{"compound": "Ba2S", "space_group": "P4/nmm", "method": "DFT (r2SCAN)", "ΔEf [eV/atom]": -1.56}
{"compound": "Li2MnGeO4", "space_group": "Pmn2_1", "method": "hybrid DFT (HSE06)", "remark": "without scattering by spins", "HSE06 lattice thermal conductivity in the a direction at 300 K from the phonon BTE [W m⁻¹ K⁻¹]": 15.91, "HSE06 phonon thermal conductivity in the b direction at 300 K from Boltzmann transport theory [W m⁻¹ K⁻¹]": 7.38, "κL,c (300 K, BTE, HSE06) [W m⁻¹ K⁻¹]": 10.74, "average isotopically pure lattice thermal conductivity at 300 K (BTE, HSE06) [W m⁻¹ K⁻¹]": 11.54, "κph at 300 K along the most thermally conductive direction, from the BTE at the HSE06 level [W m⁻¹ K⁻¹]": 15.91}
{"compound": "Tb3CuSnSe7", "space_group": "P6_3", "method": "r²SCAN+rVV10", "theoretical density [g/cm³]": 6.99, "E_hull (compound itself excluded from the hull) [meV per atom]": 8, "lab value": "density 7.0319 g/cm³ (hexagonal, calculated from lattice parameters)"}
{"compound": "ZnTe (zinc telluride)", "method": "r²SCANh", "remark": "without LO-TO splitting", "highest-frequency Γ mode without LO–TO splitting [cm-1]": 177, "lab value": "highest zone-centre phonon 177 cm⁻¹ (zinc blende, single crystal, 300 K, off-resonance Raman)"}
{"compound": "Li3PS4", "space_group": "I-42m", "method": "DFT (r2SCAN)", "V/N [Å³/atom]": 19.6}
{"compound": "Sc2In2S", "space_group": "R-3m", "method": "DFT (r2SCAN)", "a* minus b* in the CIE L*a*b* colour space": -8.9}
{"compound": "ilmenite iron(II) titanate", "method": "hybrid DFT (HSE06)", "calculated minimum direct band gap [eV]": 2.03}
{"compound": "Ba8ZrTi7O24", "space_group": "I4mm", "method": "r²SCANh", "remark": "without LO-TO splitting", "highest-frequency Γ mode without LO–TO splitting [cm-1]": 817}
{"compound": "(102) famatinite-type InGa3P4 surface", "space_group": "I-42m", "method": "DFT (r2SCAN)", "VBM depth below vacuum [eV]": 5.52}
{"compound": "Ba3MgTaNbO9", "space_group": "P3m1", "method": "DFT (r2SCAN)", "ΔEf [eV/atom]": -3.26}
{"compound": "Al2Se2S", "space_group": "Cc", "method": "hybrid DFT (HSE06)", "calculated Eg [eV]": 3.68}
{"compound": "Li2Fe3WO8", "space_group": "C2", "method": "r²SCAN+U", "V/N [Å³/atom]": 11.0}
{"compound": "Zn2SiO5", "space_group": "Imm2", "method": "at 0 K, r²SCAN", "largest linear electro-optic coefficient at constant strain [pm/V]": 0.61, "highest ratio of constant-strain n³r to relative permittivity along the field [pm/V]": 0.56, "n³r^S in the optimum orientation [pm/V]": 3.02}
{"compound": "(20-21) Nb2CP MAX phase surface", "method": "DFT (r2SCAN)", "γ_surf [J/m2]": 2.06}
{"compound": "MgGeAs2", "space_group": "I-42d", "system": "temperature: 600", "method": "Boltzmann equation in the hybrid HSE06", "average lattice thermal conductivity at 600 K from the Boltzmann transport equation (HSE06) [W m⁻¹ K⁻¹]": 7.06, "HSE06-BTE phonon thermal conductivity at 600 K, minimised over all directions [W m⁻¹ K⁻¹]": 6.75, "max/min LTC anisotropy at 600 K (DFT-HSE06 + BTE)": 1.14, "mean frequency-normalised phonon linewidth at 600 K from HSE06 Boltzmann transport [%]": 1.53, "fractional contribution of the wave-like channel to κph at T = 600 K (BTE, HSE06 force constants) [%]": 2.49}
{"compound": "(101) Ag2In2TeS3 surface", "space_group": "C2", "method": "DFT (r2SCAN)", "γ_surf [J/m2]": 0.41}